Simulation summary

When rhombohedral Nb₃ReS₈ (R3m) is calculated with r²SCAN+D3(BJ), the CBM effective mass is 1.43 mₑ.

We ran vdW-DF-cx+U on trigonal EuSn₂ (P3̄m1) and found that its magnetization M is 2.3 μB per atom.

We ran HSE06 hybrid DFT on trigonal Ir₇Rh₂ (P3̄1m) and found that its formation energy is 0.0 eV/atom.

When monoclinic Zn₂CdHgS₃Se (Pm) (-2.4% biaxial strain in the (001) plane) is calculated with DFT (PBEsol) (remark: without LO-TO splitting), the highest Γ-point phonon frequency is 327 cm-1.

When monoclinic HfPt₂S₃Se₃ (Cm) is calculated with r²SCAN+D3(BJ), the volume is 21 Å³/atom.

We ran DFT (PBEsol) on tetragonal Ba₂CaRuO₆ (I4/m) (remark: not the ground state) and found that its electronic density of states near the Fermi level (within about 0.4 eV) is 0.413 states/eV per atom, its electron spin polarization in an energy window around EF is 58.75 % and its largest local spin magnetic moment μ_spin is 1.005 μ_B.

We ran DFT (PBEsol) on cubic Mn₆InGaC₂ (Fm3̄m) and found that its volume is 11 Å³/atom.

We ran HSE06 hybrid DFT on hexagonal Cs₆AgAuO₂ (P6̄m2) (remark: without LO-TO splitting) and found that its highest Γ-point phonon frequency is 309 cm-1.

When monoclinic SO₃ (P2₁/c) (+1.5% biaxial strain in the (001) plane) is calculated with HSE06+D3(BJ), the volume is 14 Å³/atom. Experimentally, unstrained SO3 (P21/c) has a volume of 13.78 Å³/atom (diffraction).

When Ca3SiO (Imma) (-1.2% uniaxial strain along [010]) is calculated with r2SCAN meta-GGA, the strain energy is 1.210 meV per atom and the applied uniaxial stress (σ > 0 for tension) is -1.576 GPa.

We ran WC on cubic BAs (F-43m) (+5.4% shear strain between [110] and [001]) and found that its computed lowest direct band-gap energy E_dir is 2.505 eV. Experiment gives unstrained BAs (zinc blende, F-43m) a smallest direct gap of 4.12 eV (300 K, spectroscopic ellipsometry).

When tetragonal KAlS₂ (P4̄m2) is calculated with PET-OMAD-S (machine-learned potential) (remark: without LO-TO splitting), the highest Γ-point phonon frequency is 475 cm-1.

We ran HSE06 hybrid DFT on RuCoPbO6 (P312) (at 4 GPa) and found that its magnetization M is 0.3 μB per atom.

We ran rVV10 on monoclinic HfTiSe₄ (P2/m) (-1% biaxial strain in the (100) plane) and found that its lowest q = 0 optical phonon frequency ν_opt (minus sign if imaginary) is -82.12 cm-1.

When tetragonal VPd₂Pt (P4/mmm) is calculated with DFT (PBEsol), the electronic density of states near the Fermi level (within about 0.4 eV) is 0.996 states/eV per atom, the electron spin polarization in an energy window around EF is 71.96 %, the maximum phonon frequency at Γ (simulation cell) is 249.2 cm-1, the largest local spin magnetic moment μ_spin is 1.313 μ_B and the mixing energy relative to VPt₃ and VPd₃ in the Pm3̄m structure is -16.05 meV per atom.

When tetragonal BaCa₂LaAu (P4/mmm) is calculated with optB88-vdW, the electronic density of states near the Fermi level (within about 0.2 eV) is 1.114 states/eV per atom.